Simulation summary

DFT (r2SCAN) run on As₄Ca₃Ga₂ (C2/c, no. 15) finished: shear modulus = 31 GPa, E-modulus = 79 GPa
DFT (r2SCAN) run on BGd₆NTl₂ (Fm3̄m, no. 225) finished: shear modulus = 53.9 GPa, E-modulus = 129 GPa
DFT (r2SCAN) run on CoMoP (Pnma, no. 62) finished: shear modulus = 131 GPa, E-modulus = 338 GPa
r2SCAN+rVV10 run on Cl₅Tl₃Zn (Fm3̄m, no. 225) finished: shear modulus = 5 GPa, E-modulus = 15 GPa
DFT (PBE) run on Heusler GaNbNi₂ finished: shear modulus = 40 GPa, E-modulus = 112 GPa
DFT (r2SCAN) run on cupric oxide (P4₂/mmc, no. 131) finished: shear modulus = 30 GPa, E-modulus = 84 GPa; vs expt.: CuO (C2/c): shear modulus 47 GPa (polycrystal, measured elastic data extrapolated to full density), Young's modulus 125 GPa (polycrystal, measured elastic data extrapolated to full density)
r2SCAN+rVV10 run on β-sodium disulfide (P6₃/mmc, no. 194) finished: shear modulus = 18 GPa, E-modulus = 44 GPa
DFT (r2SCAN) run on Sc3BeC4 (Immm) finished: shear modulus = 128 GPa, E-modulus = 305 GPa
DFT (PBE) run on BReTa (P6̄2m, no. 189) finished: shear modulus = 175 GPa, E-modulus = 442 GPa
DFT (r2SCAN) run on V3Cr2B12 (P6/mmm) finished: shear modulus = 230 GPa, E-modulus = 526 GPa
DFT (r2SCAN) run on ScSn₄Tc (I4/mcm, no. 140) finished: shear modulus = 62 GPa, E-modulus = 153 GPa
DFT (r2SCAN) run on As₂NaNi₂ (I4/mmm, no. 139) finished: shear modulus = 33 GPa, E-modulus = 86 GPa